crystal, symmetry, case, functional, result, experimental value
intermetallic YSc6Rh2, "C2/c, no. 15", -, PBE, formation energy per atom -0.46 eV/atom, -
OsO3F2, Ima2, -, r2SCAN+rVV10, ρ 5.08 g cm⁻³; decomposition energy ΔEd (compound minus competing phases) 25 meV per atom; cohesive energy per atom 4.48 eV/atom, -
johannsenite (MnCaSi2O6), -, -, r2SCAN, ρ 3.56 g cm⁻³; decomposition energy ΔEd (compound minus competing phases) -1 meV per atom; cohesive energy per atom 6.11 eV/atom, "density 3.522 g/cm³ (johannsenite, from X-ray cell)"
BaFe2O4 (barium iron oxide), "P-31m, no. 162", -, r2SCAN+U, cell volume per atom 15.9 Å^3/atom, BaFe2O4 (Cmc21): volume 15.47 Å³/atom (diffraction)
Ba2UTiO6, I4/mmm, -, r2SCAN+U, magnetic moment 0.00 μB/atom, -
HfBaNa2Si2O8, "P-3, no. 147", -, r2SCAN, ε_elec from r2SCAN 3.10, -
CsTlF3 (cesium thallium fluoride), "R-3, no. 148", -, HSE06, calculated band gap 3.46 eV, -
CoNi3Zn2P2 (cobalt nickel zinc phosphide), "Pm, no. 6", -, r2SCAN, largest atomic magnetic moment 0.57 Bohr magnetons; saturation magnetization 0.05 T; abs(P(EF)) 5 %; FM stabilisation energy against the most favourable competing order 2 meV per magnetic atom, -
ilmenite-type CdGeO3, -, -, r2SCAN, magnetic moment 0.00 μB/atom, -
Lu10O11(SeO3)4, P1, -, DD-r2SCANH with spin-orbit coupling, calculated band gap 6.38 eV, -
ZnSO4, "I-4, no. 82", -, r2SCAN, ε_elec from r2SCAN 2.33, -
Sr2Lu2O5 (strontium lutetium oxide), "Cmcm, no. 63", -, HSE06, cell volume per atom 14.9 Å^3/atom, -
KMnPdBr5, P21/m, -, r2SCAN+U+rVV10, magnetic moment 0.00 μB/atom, -
BaCuVSe4 (barium copper vanadium selenide), "I-4, no. 82", -, r2SCAN+rVV10, formation energy per atom -1.16 eV/atom, -
La2AgO4 (lanthanum silver oxide), "I4/mmm, no. 139", -, r2SCAN, cell volume per atom 15.2 Å^3/atom, -
Li8MgGe, I41/a, no spin, PBE, ρ 1.43 g cm⁻³; cohesive energy per atom 1.96 eV/atom; electronic DOS g(EF) 0.30 per eV per atom, -
BaPbSiO3(SeO3), P1, -, HSE06, calculated lowest direct bandgap 5.12 eV, -
V2O3 (vanadium oxide), "Pbcn, no. 60", -, r2SCAN+U, cell volume per atom 9.8 Å^3/atom, V2O3 (R-3c): volume 9.88 Å³/atom (diffraction)
KNaCdTe2 (potassium sodium cadmium telluride), "P3m1, no. 156", -, HSEsol, magnetic moment 0.00 μB/atom, -
Lu2Mo3O12 (lutetium molybdenum oxide), "Fmm2, no. 42", -, r2SCAN+D4, formation energy per atom -2.64 eV/atom, -
V3CrSe3S, "P1, no. 1", -, r2SCAN, ρ 5.50 g cm⁻³; decomposition energy ΔEd (compound minus competing phases) 42 meV per atom; cohesive energy per atom 4.50 eV/atom, -
BaPbFe2O5 (barium lead iron oxide), "C2, no. 5", -, r2SCAN, E(lowest non-altermagnetic order) − E(lowest altermagnetic order) 2.8 meV per magnetic atom; average altermagnetic spin splitting 0.050 eV; maximum altermagnetic spin splitting 0.28 eV, -
SbAsS3, "P21/c, no. 14", -, HSE06, calculated lowest direct bandgap 2.48 eV, -
Al2MoO6 (aluminum molybdenum oxide), "P42/mnm, no. 136", -, r2SCAN, elastic shear modulus 136 GPa; modulus of elasticity 341 GPa, -
RbYC2O6, "R-3m, no. 166", -, r2SCAN, elastic shear modulus 20 GPa; modulus of elasticity 53 GPa, -
YCaON, "P4/mmm, no. 123", -, r2SCAN, calculated band gap 1.12 eV, -
CsTe (cesium telluride), "Pnma, no. 62", -, PBE, magnetic moment 0.00 μB/atom, -
CuZrSiP, "P4/nmm, no. 129", -, PBE, magnetic moment 0.00 μB/atom, -
intermetallic Rh3Sn, "P63/mmc, no. 194", -, r2SCAN, bulk elastic modulus 223 GPa, -
ScAlB2O6, "R-3, no. 148", -, r2SCAN, ρ 3.53 g cm⁻³; decomposition energy ΔEd (compound minus competing phases) 2 meV per atom; cohesive energy per atom 6.82 eV/atom, -
V2Be2KRbO8, "P-3m1, no. 164", -, r2SCAN+rVV10, magnetic moment 0.00 μB/atom, -
SrScF5, Immm, -, r2SCAN+rVV10, calculated lowest direct bandgap 7.29 eV, -